Simulation summary

Within vdW-DF3-opt1, the (10-11) surface of trigonal tantalum hemicarbide (Ta2C) (space group P-31m, No. 162) (10.1 Å thick film) is found to have an average DOS within approximately ±0.2 eV of the Fermi level of 0.514 states/eV per atom.
orthorhombic AlPt2 (space group Pnma, No. 62) was studied in LDA, where its formation energy per atom equals -0.88 eV/atom. When AlPt2 (Pmma) is measured, the formation enthalpy is -264 kJ/mol (quoted from the de Boer 1988 and Pretorius 1991 compilations).
Within HSE06, orthorhombic GaInP2 (space group Cmmm, No. 65) is found to have a Debye temperature ΘD from the average sound velocity of 323.5 K.
a tetragonal Zn5Hf4Sc(110) slab (space group P4/mmm, No. 123) (4.6 Å thick film) was studied in PET-OMat-S (machine-learned potential), where its γ_surf equals 1.52 J/m².
Within PBEsol+DMFT, a cubic Rh2MgSi(110) slab (space group Fm-3m, No. 225) (4.2 Å thick film) is found to have a calculated energy gap of 0.00 eV.
Within PBEsol, a slab cut parallel to the (100) plane of chromium phosphide (CrP) (film thickness ~9 Å) is found to have a net magnetization of 0.41 Bohr magnetons per atom.
Within HISS, Lu6PS4 (space group Cmcm) is found to have a calculated energy gap of 0.00 eV.
monoclinic Bi3Ti8Hf4Sb (space group Cm, No. 8) was studied in r2SCAN, where its crystallographic density Dx equals 9.495 g/cm^3, its mean nearest-neighbour (NN) spacing equals 2.860 Å, its a-axis lattice constant equals 7.919 Å, its b equals 7.919 Å, its cell length c equals 10.48 Å and its lattice parameter β (conventional cell) equals 100.9 degrees.
The (001) surface of AuCu3Al2 (space group I41/amd) (23.0 Å film) was studied in PBEsol, where its calculated energy gap equals 0.00 eV.
Within PBEsol, rhombohedral LuYO3 (space group R-3, No. 148) is found to have a volume per atom of 13.8 Å³ per atom.
Within r2SCAN, a W_Sb center (5-fold site) in orthorhombic antimony trisulfide (1 in every 16 substituted) is found to have a total spin magnetic moment of the cell of 3 μ_B and a maximum spin magnetic moment on a single atom of 1.633 μ_B.
Within PBEsol, orthorhombic PbSrGeSe4 (space group Ama2, No. 40) is found to have a volume per atom of 27.8 Å³ per atom.